According to DFT (PBEsol), rock-salt NaCl [Fm-3m] (-1.5% biaxial strain in the (001) plane) (remark: doubtful; without LO-TO splitting) has an ω$_{max}$(Γ) of 193 cm^-1. As measured, NaCl (Fm-3m) has a highest zone-centre phonon of 164 cm⁻¹ (film, far-infrared transmission).

According to DFT (PBEsol), rocksalt LiF (6 GPa) has an average volume per atom of 7.4 Å3/atom. Experimentally, LiF (Fm-3m) at ambient pressure has a volume of 8.17 Å³/atom (diffraction).

According to DFT (PBEsol), A15 V$_{3}$Si (12 GPa) has an average volume per atom of 11.9 Å3/atom. As measured, V3Si (Pm-3n) at ambient pressure has a volume of 13.30 Å³/atom (diffraction).

At the DFT (PBE) level, BeHgS2 [R3m] (+3.6% uniaxial strain along [0001], other dimensions held) shows an electron band mass of 0.13 m0.

According to DFT (PBEsol), BeZnSeTe [R3m] (+3% strain along the [0001] axis, no transverse cell relaxation) has an average nearest-neighbour interatomic distance of 2.352 Å, a shortest Zn–X distance (X in the first shell) of 2.462 Å and a maximum first-shell bond length around zinc of 2.671 Å.

According to DFT (PBE), TiSiO$_{4}$ [F$\bar{4}$3m] has an electron band mass of 3.70 m0.

According to PBE+SOC, Zr$_{3}$Al [Pm$\bar{3}$m] (4 GPa) has a D(E) averaged from about 0.2 eV below to about 0.2 eV above E$_{F}$ of 0.691 states/eV per atom and a ⟨v$_{F}$⟩ of 3.574 10⁵ m/s.

At the AM05 level, zincblende ZnSe [F$\bar{4}$3m] shows an average volume per atom of 23.1 Å3/atom. Measurements on it find a volume of 22.55 Å³/atom (diffraction).

At the DFT (PBEsol) level, NaMgAs [P4/nmm] shows an average volume per atom of 22.7 Å3/atom. When NaMgAs (P4/nmm) is measured, the volume is 23.26 Å³/atom (diffraction).

According to DFT (PBEsol), TiCoCu2 [P4mm] has an isotropically averaged Drude plasma energy of 3.513 eV, a Drude plasma frequency for light polarized in the basal plane of 4.050 eV, an ω$_{p}$ ∥ c of 2.054 eV, a product of resistivity and electron mean free path, averaged over directions of 14.99 10⁻¹⁶ Ω m², an ab-plane ρ × λ of 11.26 10⁻¹⁶ Ω m² and a (ρλ)_c of 44.40 10⁻¹⁶ Ω m².

At the DFT (r2SCAN) level, Heusler TiFe$_{2}$Sn shows a crystal density of 8.580 g/cc, an average nearest-neighbour interatomic distance of 2.596 Å, a lattice parameter a of 5.995 Å and an average distance from the Fe site to its 8 nearest neighbors of 2.596 Å. As measured, it has a = 6.065 Å (L2_1 full Heusler, 300 K, synchrotron powder XRD).

According to HSE06@PBE, CaGaSiH [P3m1] has a calculated minimum direct band gap of 1.814 eV.